Calculated properties

r2SCAN+rVV10 predicts that BaAl2Se4 in P4/nbm has a B/G ratio of 1.70, a speed of longitudinal sound waves of 3.75 km/s, a speed of sound (transverse waves) of 2.15 km/s, an average sound velocity of 2.39 km/s, a Debye temp. of 233 K and an amorphous limit of the lattice thermal conductivity of 0.48 W/mK. r2SCAN+U predicts that Mn2SiO4 in Pnma has a B/G ratio of 2.43, a speed of longitudinal sound waves of 6.96 km/s, a speed of sound (transverse waves) of 3.59 km/s, an average sound velocity of 4.01 km/s, a Debye temp. of 528 K and an amorphous limit of the lattice thermal conductivity of 1.5 W/mK. Experiment gives it a longitudinal speed of sound of 6.99 km/s (300 K, isotropic average, from elastic constants), a transverse speed of sound of 3.634 km/s (300 K, isotropic average, from elastic constants), a mean speed of sound of 4.05 km/s (measured elastic constants) and a Debye temperature of 535 K (300 K, from elastic constants). DFT (r2SCAN) gives Ru₂ZnAl₃ in P4/mmm (remark: metallic, and in good metals electrons carry most of the heat) a B/G ratio of 1.71, a speed of longitudinal sound waves of 6.58 km/s, a speed of sound (transverse waves) of 3.77 km/s, an average sound velocity of 4.19 km/s, a Debye temp. of 522 K and an amorphous limit of the lattice thermal conductivity of 1.4 W/mK. r2SCAN+rVV10 predicts that TlBr₂ in Pnna has a B/G ratio of 2.87, a speed of longitudinal sound waves of 2.03 km/s, a speed of sound (transverse waves) of 0.99 km/s, an average sound velocity of 1.11 km/s, a Debye temp. of 101 K and an amorphous limit of the lattice thermal conductivity of 0.21 W/mK. DFT (r2SCAN) gives Sr₄Pd₃P in Pmm2 (remark: metallic, and in good metals electrons carry most of the heat) a B/G ratio of 1.85, a speed of longitudinal sound waves of 3.62 km/s, a speed of sound (transverse waves) of 2.03 km/s, an average sound velocity of 2.26 km/s, a Debye temp. of 223 K and an amorphous limit of the lattice thermal conductivity of 0.47 W/mK. DFT (r2SCAN) predicts that Y₇Ni₂Te₂ in Imm2 (remark: metallic, and in good metals electrons carry most of the heat) has a B/G ratio of 2.02, a speed of longitudinal sound waves of 4.27 km/s, a speed of sound (transverse waves) of 2.33 km/s, an average sound velocity of 2.60 km/s, a Debye temp. of 259 K and an amorphous limit of the lattice thermal conductivity of 0.56 W/mK. DFT (r2SCAN) gives AgCu₂F₈ in P2₁/c a B/G ratio of 2.37, a speed of longitudinal sound waves of 3.25 km/s, a speed of sound (transverse waves) of 1.69 km/s, an average sound velocity of 1.89 km/s, a Debye temp. of 243 K and an amorphous limit of the lattice thermal conductivity of 0.69 W/mK. DFT (r2SCAN) predicts that SrCaZnN2 in I4mm has a B/G ratio of 1.91, a speed of longitudinal sound waves of 5.65 km/s, a speed of sound (transverse waves) of 3.14 km/s, an average sound velocity of 3.50 km/s, a Debye temp. of 400 K and an amorphous limit of the lattice thermal conductivity of 0.98 W/mK. DFT (r2SCAN) gives TiTa₅Nb₄ in C2/m (remark: metallic, and in good metals electrons carry most of the heat) a B/G ratio of 3.83, a speed of longitudinal sound waves of 4.47 km/s, a speed of sound (transverse waves) of 1.97 km/s, an average sound velocity of 2.22 km/s, a Debye temp. of 252 K and an amorphous limit of the lattice thermal conductivity of 0.68 W/mK. r2SCAN+rVV10 predicts that C₁₄H₁₄MnN₁₀ in P1̄ has a B/G ratio of 3.42, a speed of longitudinal sound waves of 3.78 km/s, a speed of sound (transverse waves) of 1.73 km/s, an average sound velocity of 1.95 km/s, a Debye temp. of 272 K and an amorphous limit of the lattice thermal conductivity of 0.88 W/mK. r2SCAN+rVV10 gives La₅NiTe₂ in Pbam (remark: metallic, and in good metals electrons carry most of the heat) a B/G ratio of 2.10, a speed of longitudinal sound waves of 3.42 km/s, a speed of sound (transverse waves) of 1.84 km/s, an average sound velocity of 2.06 km/s, a Debye temp. of 197 K and an amorphous limit of the lattice thermal conductivity of 0.41 W/mK. r2SCAN+rVV10 gives Ba₁₁Ta₆S₂₆ in P1 a B/G ratio of 2.52, a speed of longitudinal sound waves of 3.54 km/s, a speed of sound (transverse waves) of 1.80 km/s, an average sound velocity of 2.02 km/s, a Debye temp. of 202 K and an amorphous limit of the lattice thermal conductivity of 0.45 W/mK. r2SCAN+rVV10 gives 1T-niobium ditelluride (remark: metallic, and in good metals electrons carry most of the heat) a B/G ratio of 1.38, a speed of longitudinal sound waves of 3.08 km/s, a speed of sound (transverse waves) of 1.87 km/s, an average sound velocity of 2.07 km/s, a Debye temp. of 205 K and an amorphous limit of the lattice thermal conductivity of 0.42 W/mK. r2SCAN+rVV10 gives UOBr₄ in I4/m a B/G ratio of 1.78, a speed of longitudinal sound waves of 2.65 km/s, a speed of sound (transverse waves) of 1.50 km/s, an average sound velocity of 1.67 km/s, a Debye temp. of 160 K and an amorphous limit of the lattice thermal conductivity of 0.32 W/mK. DFT (r2SCAN) gives LaPd₄Zn in Cmmm (remark: metallic, and in good metals electrons carry most of the heat) a B/G ratio of 2.93, a speed of longitudinal sound waves of 4.43 km/s, a speed of sound (transverse waves) of 2.15 km/s, an average sound velocity of 2.41 km/s, a Debye temp. of 274 K and an amorphous limit of the lattice thermal conductivity of 0.70 W/mK. DFT (r2SCAN) gives MnAu₅Bi in P4/mmm (remark: metallic, and in good metals electrons carry most of the heat) a B/G ratio of 4.64, a speed of longitudinal sound waves of 3.06 km/s, a speed of sound (transverse waves) of 1.25 km/s, an average sound velocity of 1.42 km/s, a Debye temp. of 155 K and an amorphous limit of the lattice thermal conductivity of 0.42 W/mK. r2SCAN+rVV10 gives cesium selenocyanate (CsSeCN) in Pnma a B/G ratio of 2.43, a speed of longitudinal sound waves of 2.62 km/s, a speed of sound (transverse waves) of 1.35 km/s, an average sound velocity of 1.51 km/s, a Debye temp. of 150 K and an amorphous limit of the lattice thermal conductivity of 0.33 W/mK. DFT (r2SCAN) gives LaTi2Ga4 in I4/mmm (remark: metallic, and in good metals electrons carry most of the heat) a B/G ratio of 3.05, a speed of longitudinal sound waves of 4.51 km/s, a speed of sound (transverse waves) of 2.15 km/s, an average sound velocity of 2.42 km/s, a Debye temp. of 271 K and an amorphous limit of the lattice thermal conductivity of 0.69 W/mK. r2SCAN+rVV10 predicts that BaAu2F12 in P1 has a B/G ratio of 2.70, a speed of longitudinal sound waves of 2.33 km/s, a speed of sound (transverse waves) of 1.16 km/s, an average sound velocity of 1.30 km/s, a Debye temp. of 157 K and an amorphous limit of the lattice thermal conductivity of 0.43 W/mK. DFT (r2SCAN) gives Ta₂CuZn₃ in P6₃/mmc (remark: metallic, and in good metals electrons carry most of the heat) a B/G ratio of 1.88, a speed of longitudinal sound waves of 4.97 km/s, a speed of sound (transverse waves) of 2.78 km/s, an average sound velocity of 3.09 km/s, a Debye temp. of 379 K and an amorphous limit of the lattice thermal conductivity of 1.0 W/mK. DFT (r2SCAN) predicts that Y₃Mg₃PtAl₂ in P6̄2m (remark: metallic, and in good metals electrons carry most of the heat) has a B/G ratio of 1.76, a speed of longitudinal sound waves of 5.01 km/s, a speed of sound (transverse waves) of 2.85 km/s, an average sound velocity of 3.17 km/s, a Debye temp. of 332 K and an amorphous limit of the lattice thermal conductivity of 0.74 W/mK. DFT (r2SCAN) gives LaRhGa in P6̄2m (remark: metallic, and in good metals electrons carry most of the heat) a B/G ratio of 4.20, a speed of longitudinal sound waves of 3.84 km/s, a speed of sound (transverse waves) of 1.63 km/s, an average sound velocity of 1.85 km/s, a Debye temp. of 200 K and an amorphous limit of the lattice thermal conductivity of 0.52 W/mK. DFT (r2SCAN) predicts that CaMgCu₂Ga₂ in P3̄m1 (remark: metallic, and in good metals electrons carry most of the heat) has a B/G ratio of 1.59, a speed of longitudinal sound waves of 4.96 km/s, a speed of sound (transverse waves) of 2.90 km/s, an average sound velocity of 3.22 km/s, a Debye temp. of 365 K and an amorphous limit of the lattice thermal conductivity of 0.87 W/mK. DFT (r2SCAN) predicts that ScPtZn11 in C2/m (remark: metallic, and in good metals electrons carry most of the heat) has a B/G ratio of 2.37, a speed of longitudinal sound waves of 4.51 km/s, a speed of sound (transverse waves) of 2.35 km/s, an average sound velocity of 2.63 km/s, a Debye temp. of 318 K and an amorphous limit of the lattice thermal conductivity of 0.85 W/mK. DFT (r2SCAN) predicts that SrMgIn in Pnma (remark: metallic, and in good metals electrons carry most of the heat) has a B/G ratio of 1.77, a speed of longitudinal sound waves of 3.78 km/s, a speed of sound (transverse waves) of 2.14 km/s, an average sound velocity of 2.38 km/s, a Debye temp. of 227 K and an amorphous limit of the lattice thermal conductivity of 0.46 W/mK. DFT (r2SCAN) gives Au₄ZnSn in P2/m (remark: metallic, and in good metals electrons carry most of the heat) a B/G ratio of 7.28, a speed of longitudinal sound waves of 2.90 km/s, a speed of sound (transverse waves) of 0.99 km/s, an average sound velocity of 1.13 km/s, a Debye temp. of 127 K and an amorphous limit of the lattice thermal conductivity of 0.39 W/mK. DFT (r2SCAN) predicts that Sc₂Ni₃Pt₃ in Pmmm (remark: metallic, and in good metals electrons carry most of the heat) has a B/G ratio of 1.99, a speed of longitudinal sound waves of 5.02 km/s, a speed of sound (transverse waves) of 2.75 km/s, an average sound velocity of 3.07 km/s, a Debye temp. of 377 K and an amorphous limit of the lattice thermal conductivity of 1.0 W/mK. DFT (r2SCAN) gives Y(SeO₃)F in P2₁/c a B/G ratio of 1.54, a speed of longitudinal sound waves of 5.21 km/s, a speed of sound (transverse waves) of 3.07 km/s, an average sound velocity of 3.40 km/s, a Debye temp. of 425 K and an amorphous limit of the lattice thermal conductivity of 1.1 W/mK. r2SCAN+U predicts that CuCo(PO4)2 in P21/m has a B/G ratio of 1.48, a speed of longitudinal sound waves of 5.27 km/s, a speed of sound (transverse waves) of 3.14 km/s, an average sound velocity of 3.48 km/s, a Debye temp. of 454 K and an amorphous limit of the lattice thermal conductivity of 1.2 W/mK. DFT (r2SCAN) gives MoRh₆Ir₂ in C2/m (remark: metallic, and in good metals electrons carry most of the heat) a B/G ratio of 1.74, a speed of longitudinal sound waves of 6.09 km/s, a speed of sound (transverse waves) of 3.47 km/s, an average sound velocity of 3.86 km/s, a Debye temp. of 477 K and an amorphous limit of the lattice thermal conductivity of 1.2 W/mK. DFT (r2SCAN) predicts that Na₂GeTeO₆ in P3̄1c has a B/G ratio of 1.92, a speed of longitudinal sound waves of 5.80 km/s, a speed of sound (transverse waves) of 3.22 km/s, an average sound velocity of 3.59 km/s, a Debye temp. of 467 K and an amorphous limit of the lattice thermal conductivity of 1.3 W/mK. DFT (r2SCAN) predicts that LaMgZn2Ga2 in P-3m1 (remark: metallic, and in good metals electrons carry most of the heat) has a B/G ratio of 1.53, a speed of longitudinal sound waves of 4.67 km/s, a speed of sound (transverse waves) of 2.76 km/s, an average sound velocity of 3.06 km/s, a Debye temp. of 336 K and an amorphous limit of the lattice thermal conductivity of 0.77 W/mK.